DFT results

HISS gives Mo2WAl9 [Fmmm] an average volume per atom of 14.8 Å3/atom.

r2SCAN gives ScZr3N4 [Cmmm] an average volume per atom of 11.9 Å3/atom.

PET-OMat-S (machine-learned potential) gives Tl2HgSiSe4 [I-42m] (+3% biaxial strain in the (100) plane) an average volume per atom of 29.8 Å3/atom.

PBEsol gives Cu3Sc3SiSe8 [P-4] (-1.2% biaxial strain in the (001) plane) an average volume per atom of 23.7 Å3/atom.

LDA predicts that Ge4S2SeTe [Cm] (external pressure of 0.5 GPa) has an average volume per atom of 21.1 Å3/atom.

PBEsol gives ScPdAuZn [F-43m] an average volume per atom of 16.2 Å3/atom.

MACE-MPA-0 (machine-learned potential) gives LiScAuAl [F-43m] an average volume per atom of 16.8 Å3/atom.

r2SCAN-L predicts that TaPd2 [Cmcm] (+0.8% (001) biaxial strain) has an average volume per atom of 16.2 Å3/atom. Measurements on unstrained TaPd2 (Immm) find a volume of 15.36 Å³/atom (diffraction).

HSE06 gives Co7Al [Fm-3m] an average volume per atom of 11.7 Å3/atom.

r2SCAN predicts that Y3LuSb2Te2 [Cm] has an average volume per atom of 29.2 Å3/atom.

optPBE-vdW predicts that Ca2AuCu [P4/mmm] has an average volume per atom of 23.4 Å3/atom.

r2SCAN gives Ba2SrWO6 [I4/m] an average volume per atom of 15.9 Å3/atom.

r2SCAN predicts that Ba2RuH6 [Fm-3m] has an average volume per atom of 14.4 Å3/atom.

r2SCAN+D3(BJ)-ATM predicts that TiAgAl2 [Fm-3m] has an average volume per atom of 15.9 Å3/atom.

LDA predicts that Mg3Zn3GeS8 [C2/m] has an average volume per atom of 17.2 Å3/atom.

r2SCAN gives Sc3Pd2Cu [P4/mmm] an average volume per atom of 17.6 Å3/atom.

PBEsol predicts that CdZn3SeTe2S [Pm] has an average volume per atom of 25.6 Å3/atom.

PBEsol gives SrMgAg2 [R-3m] an average volume per atom of 25.3 Å3/atom.

vdW-DF3-opt1 predicts that BaSrAs2 [P-6m2] has an average volume per atom of 32.8 Å3/atom.

r2SCAN+SOC predicts that Pt2B [Pnnm] has an average volume per atom of 13.1 Å3/atom.

SCAN+rVV10 predicts that GeC [R-3m] (-1% (0001) biaxial strain) has an average volume per atom of 12.0 Å3/atom.

HSEsol predicts that NbRuIrMo [Pmmm] has an average volume per atom of 14.7 Å3/atom.

PET-OMat-S (machine-learned potential) predicts that LaPd4Pt [Cmmm] has an average volume per atom of 18.8 Å3/atom.

TM gives Y4Te3SeS3 [C2] an average volume per atom of 27.7 Å3/atom.

LDA gives MgCd2HgSe4 [Amm2] an average volume per atom of 27.3 Å3/atom.

WC predicts that Ga2AlP2As [I-4m2] has an average volume per atom of 21.5 Å3/atom.

r2SCAN gives CuPS3 [P42/mnm] (external pressure of 8 GPa) an average volume per atom of 17.5 Å3/atom.

PBEsol predicts that CuGaSe2 [I-42m] has an average volume per atom of 23.0 Å3/atom. Experiment gives CuGaSe2 (I-42d) a volume of 21.76 Å³/atom (293 K, diffraction).

r2SCAN+rVV10 gives SiC2O4 [C2/c] an average volume per atom of 12.8 Å3/atom.

LDA predicts that WHfS4 [P-6m2] has an average volume per atom of 18.5 Å3/atom.

TM predicts that Ti2RhCuAl2 [P-6m2] has an average volume per atom of 14.5 Å3/atom.

PET-MAD-S 1.6 (machine-learned potential) gives BaMgAl2Si [Imm2] an average volume per atom of 23.6 Å3/atom.